Calculated properties

With revPBE+D3, we obtain for zinc blende boron phosphide an isotropic shear modulus of 173 GPa, an isotropic Young's modulus of 390 GPa, an isotropic Poisson's ratio of 0.128, an elastic constant C11 of 358 GPa, an elastic constant C12 of 83.2 GPa and an elastic constant C13 of 83.2 GPa. In experiments on it, the shear modulus is 136 GPa, the Young's modulus is 324 GPa, the Poisson's ratio is 0.19, the C11 is 315 GPa (cubic, single crystal, 298 K) and the C12 is 83 GPa (single crystal, picosecond interferometry at room temperature).
Calculations on skutterudite cobalt triarsenide with DFT (PBE) yield an isotropic shear modulus of 84.4 GPa, an isotropic Young's modulus of 203 GPa, an isotropic Poisson's ratio of 0.204, an elastic constant C11 of 243 GPa, an elastic constant C12 of 50.0 GPa and an elastic constant C13 of 50.0 GPa.
With DFT (PBEsol), we obtain for C15 cerium dialuminide an isotropic shear modulus of 49.9 GPa, an isotropic Young's modulus of 123 GPa, an isotropic Poisson's ratio of 0.236, an elastic constant C11 of 169 GPa, an elastic constant C12 of 32.4 GPa and an elastic constant C13 of 32.4 GPa. When it is measured, the Poisson's ratio is 0.168.
With DFT (PBE), we obtain for Ti3GeC2 (P63/mmc) an isotropic shear modulus of 129 GPa, an isotropic Young's modulus of 310 GPa, an isotropic Poisson's ratio of 0.205, an elastic constant C11 of 354 GPa, an elastic constant C12 of 92.1 GPa and an elastic constant C13 of 91.0 GPa. Measurements on it find a shear modulus of 142 GPa (300 K, ultrasonic pulse echo), a Young's modulus of 323 GPa (ceramic) and a Poisson's ratio of 0.19.
Calculations on cubic trivanadium silicide with vdW-DF-cx yield an isotropic shear modulus of 48.1 GPa, an isotropic Young's modulus of 134 GPa, an isotropic Poisson's ratio of 0.393, an elastic constant C11 of 246 GPa, an elastic constant C12 of 191 GPa and an elastic constant C13 of 191 GPa. As measured, it has a Young's modulus of 213 GPa (ultrasonic), a Poisson's ratio of 0.298, a C11 of 233.6 GPa (single crystal, 77 K, ultrasonic) and a C12 of 151 GPa (A15, single crystal, 77 K).
With BLYP, we obtain for hafnium tin carbide MAX phase an isotropic shear modulus of 75.1 GPa, an isotropic Young's modulus of 187 GPa, an isotropic Poisson's ratio of 0.247, an elastic constant C11 of 220 GPa, an elastic constant C12 of 69.1 GPa and an elastic constant C13 of 76.1 GPa. In experiments on Hf2SnC (P63/mmc), the Young's modulus is 237 GPa.
Calculations on CdSb (cadmium antimonide) (Pbca) with DFT (r2SCAN) yield an isotropic shear modulus of 21.6 GPa, an isotropic Young's modulus of 56.2 GPa, an isotropic Poisson's ratio of 0.297, an elastic constant C11 of 68.9 GPa, an elastic constant C12 of 34.6 GPa and an elastic constant C13 of 29.9 GPa.
Calculations on KPb2Cl5 (potassium lead chloride) (P21/c) with rev-vdW-DF2 (remark: it relaxed far from the starting structure) yield an isotropic shear modulus of 12.2 GPa, an isotropic Young's modulus of 31.8 GPa, an isotropic Poisson's ratio of 0.300, an elastic constant C11 of 45.0 GPa, an elastic constant C12 of 21.3 GPa and an elastic constant C13 of 21.8 GPa. As measured, KPb2Cl5 (P21/c) has a shear modulus of 11 GPa (G44, approximate) and a Young's modulus of 24.9 GPa (E2, approximate).
With optB86b-vdW, we obtain for LiGaO2 (Pna21) an isotropic shear modulus of 46.7 GPa, an isotropic Young's modulus of 120 GPa, an isotropic Poisson's ratio of 0.281, an elastic constant C11 of 169 GPa, an elastic constant C12 of 70.7 GPa and an elastic constant C13 of 53.6 GPa.
With rVV10, we obtain for K2Ca(CO3)2 (R-3m) an isotropic shear modulus of 23.4 GPa, an isotropic Young's modulus of 61.6 GPa, an isotropic Poisson's ratio of 0.316, an elastic constant C11 of 132 GPa, an elastic constant C12 of 44.4 GPa and an elastic constant C13 of 34.8 GPa.
Calculations on chalcopyrite AgGaSe2 (I-42d) with optB88-vdW yield an isotropic shear modulus of 14.5 GPa, an isotropic Young's modulus of 39.8 GPa, an isotropic Poisson's ratio of 0.374, an elastic constant C11 of 68.8 GPa, an elastic constant C12 of 46.6 GPa and an elastic constant C13 of 45.8 GPa. As measured, AgGaSe2 (I-42d) has a C11 of 80.1 GPa (inelastic neutron scattering), a C12 of 51.6 GPa (inelastic neutron scattering) and a C13 of 52.6 GPa (inelastic neutron scattering).
Calculations on BGO (BGO) with DFT (r2SCAN) yield an isotropic shear modulus of 45.7 GPa, an isotropic Young's modulus of 109 GPa, an elastic constant C11 of 121 GPa, an elastic constant C12 of 26.4 GPa, an elastic constant C13 of 26.4 GPa and an elastic constant C33 of 121 GPa. As measured, it has a C11 of 115.8 GPa (single crystal, 298 K) and a C12 of 27 GPa (single crystal, 298 K).
With rVV10, we obtain for chalcopyrite copper gallium selenide an isotropic shear modulus of 26.6 GPa, an isotropic Young's modulus of 69.5 GPa, an isotropic Poisson's ratio of 0.305, an elastic constant C11 of 81.5 GPa, an elastic constant C12 of 48.6 GPa and an elastic constant C13 of 48.4 GPa.
With DFT (r2SCAN), we obtain for perovskite potassium trifluorozincate (Pm-3m) an isotropic shear modulus of 41.0 GPa, an isotropic Young's modulus of 106 GPa, an isotropic Poisson's ratio of 0.291, an elastic constant C11 of 148 GPa, an elastic constant C12 of 52.9 GPa and an elastic constant C13 of 52.9 GPa. In experiments on it, the shear modulus is 39.2 GPa (perovskite, 295 K, Hill average of measured single-crystal constants, ultrasonic pulse), the Poisson's ratio is 0.289 (cubic perovskite, 295 K, Hill average of measured single-crystal elastic constants, ultrasonic pulse), the C11 is 134.5 GPa and the C12 is 52.7 GPa.
With vdW-DF3-opt2, we obtain for orthorhombic osmium diboride (Pmmn) an isotropic shear modulus of 168 GPa, an isotropic Young's modulus of 429 GPa, an isotropic Poisson's ratio of 0.275, an elastic constant C11 of 550 GPa, an elastic constant C12 of 179 GPa and an elastic constant C13 of 127 GPa. Measurements on it find a Young's modulus of 410 GPa.
Calculations on BaV2O6·H2O (P212121) with BEEF-vdW yield an isotropic shear modulus of 14.9 GPa, an isotropic Young's modulus of 37.5 GPa, an isotropic Poisson's ratio of 0.256, an elastic constant C11 of 51.3 GPa, an elastic constant C12 of 21.5 GPa and an elastic constant C13 of 16.7 GPa.
Calculations on alpha-tin (Fd-3m) with DFT (LDA) yield an isotropic shear modulus of 23.6 GPa, an isotropic Young's modulus of 60.3 GPa, an isotropic Poisson's ratio of 0.276, an elastic constant C11 of 66.9 GPa, an elastic constant C12 of 34.0 GPa and an elastic constant C13 of 34.0 GPa. As measured, Sn (Fd-3m) has a C11 of 69 GPa (cubic, single crystal) and a C12 of 29.3 GPa (gray tin). As measured, Sn (I41/amd) has a Poisson's ratio of 0.34 (298 K). As measured, Sn (β (tetragonal), I41/amd) has a Young's modulus of 44 GPa. As measured, Sn (β, I41/amd) has a shear modulus of 18.4 GPa (293 K).
With rev-vdW-DF2, we obtain for GdB6 (Pm-3m) an isotropic shear modulus of 97.5 GPa, an isotropic Young's modulus of 246 GPa, an isotropic Poisson's ratio of 0.260, an elastic constant C11 of 466 GPa, an elastic constant C12 of 22.8 GPa and an elastic constant C13 of 22.8 GPa. In the lab, it shows a Young's modulus of 209 GPa (polycrystal, 96.7% dense), a C11 of 467 GPa (single crystal, 200 K, ultrasonic) and a C12 of 51 GPa (single crystal, 200 K, ultrasonic).
With revPBE, we obtain for Ti5Si3 (P63/mcm) an isotropic shear modulus of 91.7 GPa, an isotropic Young's modulus of 224 GPa, an isotropic Poisson's ratio of 0.222, an elastic constant C11 of 272 GPa, an elastic constant C12 of 106 GPa and an elastic constant C13 of 50.6 GPa. Experimentally, it has a shear modulus of 96 GPa (single crystal, Hill average of elastic constants measured by resonance), a Young's modulus of 225 GPa (Mn5Si3 type), a Poisson's ratio of 0.22 (hexagonal D88 (Mn5Si3 type), single crystal, derived from measured single-crystal elastic constants), a C11 of 285 GPa (hexagonal Ti5Si3, 298 K), a C12 of 106 GPa (single crystal, rectangular parallelepiped resonance) and a C13 of 53.4 GPa (single crystal, rectangular parallelepiped resonance).
With PBE+D3, we obtain for monoclinic copper germanium sulfide an isotropic shear modulus of 34.2 GPa, an isotropic Young's modulus of 90.1 GPa, an isotropic Poisson's ratio of 0.317, an elastic constant C11 of 141 GPa, an elastic constant C12 of 58.1 GPa and an elastic constant C13 of 49.5 GPa.
With BEEF-vdW, we obtain for α-SnSe (Pnma) an isotropic shear modulus of 12.5 GPa, an isotropic Young's modulus of 31.1 GPa, an isotropic Poisson's ratio of 0.240, an elastic constant C11 of 33.8 GPa, an elastic constant C12 of 5.7 GPa and an elastic constant C13 of 7.6 GPa. As measured, SnSe (Pnma) has a shear modulus of 16 GPa (α), a Young's modulus of 39 GPa (α) and a Poisson's ratio of 0.22 (α).
With MS2, we obtain for corundum (aluminum oxide) an isotropic shear modulus of 163 GPa, an isotropic Young's modulus of 404 GPa, an isotropic Poisson's ratio of 0.237, an elastic constant C11 of 497 GPa, an elastic constant C12 of 165 GPa and an elastic constant C13 of 121 GPa. Experimentally, Al2O3 (R-3c) has a shear modulus of 150 GPa (α, long fibre, about 10 um diameter), a Young's modulus of 380 GPa (corundum, synthetic), a Poisson's ratio of 0.25 (dense ceramic), a C11 of 496 GPa (α, single crystal), a C12 of 163.97 GPa (trigonal, single crystal, 300 K) and a C13 of 116 GPa (corundum, 298 K).
With revTPSS, we obtain for thiospinel zinc thiochromite an isotropic shear modulus of 39.1 GPa, an isotropic Young's modulus of 103 GPa, an isotropic Poisson's ratio of 0.313, an elastic constant C11 of 133 GPa, an elastic constant C12 of 70.7 GPa and an elastic constant C13 of 70.7 GPa.
With HSEsol, we obtain for scheelite LLF an isotropic shear modulus of 37.0 GPa, an isotropic Young's modulus of 98.2 GPa, an isotropic Poisson's ratio of 0.325, an elastic constant C11 of 139 GPa, an elastic constant C12 of 59.1 GPa and an elastic constant C13 of 68.5 GPa.
With optB86b-vdW, we obtain for Na2Mg(CO3)2 (R-3) an isotropic shear modulus of 39.2 GPa, an isotropic Young's modulus of 99.8 GPa, an isotropic Poisson's ratio of 0.273, an elastic constant C11 of 178 GPa, an elastic constant C12 of 47.3 GPa and an elastic constant C13 of 33.3 GPa.
Calculations on clinopyroxene calcium magnesium metasilicate with rVV10 yield an isotropic shear modulus of 68.3 GPa, an isotropic Young's modulus of 170 GPa, an isotropic Poisson's ratio of 0.245, an elastic constant C11 of 207 GPa, an elastic constant C12 of 73.9 GPa and an elastic constant C13 of 58.3 GPa. In the lab, it shows a shear modulus of 67 GPa (pyroxene, 300 K), a Young's modulus of 160.3 GPa (diopside, isotropic mean value for mineral) and a Poisson's ratio of 0.26 (diopside, isotropic mean value for mineral).
Calculations on Nb4AlC3 MAX phase with rVV10 yield an isotropic shear modulus of 141 GPa, an isotropic Young's modulus of 347 GPa, an isotropic Poisson's ratio of 0.225, an elastic constant C11 of 404 GPa, an elastic constant C12 of 120 GPa and an elastic constant C13 of 128 GPa. In experiments on it, the shear modulus is 127 GPa (413 MAX phase), the Young's modulus is 306 GPa and the Poisson's ratio is 0.2 (413 MAX phase).
Calculations on stibnite antimony sulfide with rVV10 yield an isotropic shear modulus of 14.4 GPa, an isotropic Young's modulus of 37.4 GPa, an isotropic Poisson's ratio of 0.299, an elastic constant C11 of 36.1 GPa, an elastic constant C12 of 19.2 GPa and an elastic constant C13 of 17.7 GPa.
Calculations on A15 V3Ge (Pm-3n) with r2SCAN+D4 yield an isotropic shear modulus of 67.0 GPa, an isotropic Young's modulus of 181 GPa, an isotropic Poisson's ratio of 0.349, an elastic constant C11 of 299 GPa, an elastic constant C12 of 151 GPa and an elastic constant C13 of 151 GPa. When it is measured, the C11 is 291.4 GPa (A15, single crystal, 298 K) and the C12 is 113.3 GPa (A15, single crystal, 77 K).
Calculations on elpasolite CABB with MS2 yield an isotropic shear modulus of 9.10 GPa, an isotropic Young's modulus of 24.3 GPa, an isotropic Poisson's ratio of 0.334, an elastic constant C11 of 40.0 GPa, an elastic constant C12 of 16.6 GPa and an elastic constant C13 of 16.6 GPa. When it is measured, the Young's modulus is 22.6 GPa, the C11 is 44.5 GPa (by inelastic x-ray scattering, on a single crystal) and the C12 is 17.6 GPa (by inelastic x-ray scattering, on a single crystal).
Calculations on MnB4 (manganese tetraboride) (P21/c) with vdW-DF3-opt2 yield an isotropic shear modulus of 241 GPa, an isotropic Young's modulus of 561 GPa, an isotropic Poisson's ratio of 0.164, an elastic constant C11 of 531 GPa, an elastic constant C12 of 91.7 GPa and an elastic constant C13 of 105 GPa.
Calculations on NiSO4·H2O (C2/c) with r2SCAN+D3 yield an isotropic shear modulus of 32.3 GPa, an isotropic Young's modulus of 84.4 GPa, an isotropic Poisson's ratio of 0.306, an elastic constant C11 of 174 GPa, an elastic constant C12 of 74.2 GPa and an elastic constant C13 of 43.6 GPa.